DFT results

α-Sn (space group Fd-3m) by PET-MAD-S 1.6 (machine-learned potential) -> GH 19.09 GPa, E_Hill 49.07 GPa, elastic modulus C11 54.59 GPa, elastic modulus C12 29.79 GPa, elastic modulus C44 25.50 GPa, isotropic Poisson ratio (VRH) 0.285; vs experiment: C11 69 GPa (cubic, single crystal), C12 33 GPa (inelastic neutron scattering data), C44 36.2 GPa (inelastic neutron scattering); Sn (I41/amd): Young's modulus 55 GPa (298 K), Poisson's ratio 0.34 (298 K); Sn (β, I41/amd): shear modulus 18.4 GPa (293 K)
YAgSTe (space group Pmm2) by DFT-PBEsol -> GH 29.65 GPa, E_Hill 74.39 GPa, isotropic Poisson ratio (VRH) 0.254, longitudinal sound velocity vl (polycrystalline) 3.862 km s⁻¹, aggregate shear-wave velocity VS 2.217 km s⁻¹
thortveitite (Sc2Si2O7) (space group C2/m) by DFT-PBEsol -> GH 72.78 GPa, E_Hill 190.7 GPa, isotropic Poisson ratio (VRH) 0.310, longitudinal sound velocity vl (polycrystalline) 8.811 km s⁻¹, aggregate shear-wave velocity VS 4.626 km s⁻¹; vs experiment: Young's modulus 229 GPa (beta (type C), ceramic, 300 K, nanoindentation)
CuW2O6 (space group #225) by PET-OMAD-S (machine-learned potential) -> GH 92.20 GPa, E_Hill 244.8 GPa, elastic modulus C11 545.4 GPa, elastic modulus C12 81.47 GPa, elastic modulus C44 44.07 GPa, isotropic Poisson ratio (VRH) 0.327
ordered InTe0.25Se0.5S0.25 (space group #156) by PET-MAD-S 1.6+D3(BJ) (machine-learned potential) -> GH 15.38 GPa, E_Hill 39.19 GPa, elastic modulus C11 66.04 GPa, elastic modulus C12 23.04 GPa, elastic modulus C13 13.99 GPa, elastic modulus C33 38.16 GPa
Al4P3N (space group #215) by DFT (LDA) -> GH 57.54 GPa, E_Hill 146.5 GPa, elastic modulus C11 160.6 GPa, elastic modulus C12 81.39 GPa, elastic modulus C44 73.88 GPa
MgSc2GeO6 (space group #14) by MACE-MPA-0 (machine-learned potential) -> GH 86.47 GPa, E_Hill 219.8 GPa, isotropic Poisson ratio (VRH) 0.271, longitudinal sound velocity vl (polycrystalline) 7.784 km s⁻¹, aggregate shear-wave velocity VS 4.363 km s⁻¹, elastic-constant Debye temperature TD 663.6 K
AlTa3Co8 (space group #156) by MACE-MPA-0 (machine-learned potential) -> GH 60.64 GPa, E_Hill 166.1 GPa, elastic modulus C11 322.8 GPa, elastic modulus C12 170.2 GPa, elastic modulus C13 157.3 GPa, elastic modulus C33 300.9 GPa
B3 AlSb, lattice parameters set to GaSb values by DFT-PBE -> GH 28.87 GPa, E_Hill 72.95 GPa, elastic modulus C11 78.35 GPa, elastic modulus C12 37.87 GPa, elastic modulus C44 36.63 GPa; vs experiment: unstrained AlSb (F-43m): C11 88 GPa, C12 44.27 GPa (single crystal, 300 K), C44 40.76 GPa (single crystal, 298 K); unstrained AlSb (zincblende, F-43m): shear modulus 31.1 GPa (isotropic polycrystal average), Young's modulus 79.4 GPa (isotropic polycrystal average)
Hg2PF (space group #160) by SevenNet-l3i5 (machine-learned potential) -> GH 6.17 GPa, E_Hill 17.67 GPa, elastic modulus C11 68.27 GPa, elastic modulus C12 53.57 GPa, elastic modulus C13 26.99 GPa, elastic modulus C33 49.57 GPa
ordered In0.5Ga0.5SbN2 (space group #6) by MACE-MPA-0 (machine-learned potential) -> GH 19.26 GPa, E_Hill 50.65 GPa, isotropic Poisson ratio (VRH) 0.315, longitudinal sound velocity vl (polycrystalline) 3.534 km s⁻¹, aggregate shear-wave velocity VS 1.837 km s⁻¹, elastic-constant Debye temperature TD 235.3 K
GaP (space group #166) by GFN1-xTB (tight binding) -> GH 33.53 GPa, E_Hill 84.53 GPa, energy relative to zinc blende 151.1 meV/atom, isotropic Poisson ratio (VRH) 0.261, empirically predicted hardness HV 5.063 GPa, longitudinal sound velocity vl (polycrystalline) 5.402 km s⁻¹; vs experiment: GaP (F-43m): Young's modulus 140 GPa, Poisson's ratio 0.244 (isotropic average of measured elastic constants), longitudinal speed of sound 6.32 km/s (298 K); GaP (zinc-blende, F-43m): Knoop hardness 950 kgf/mm²; GaP (zincblende, F-43m): shear modulus 58 GPa (isotropic polycrystal average)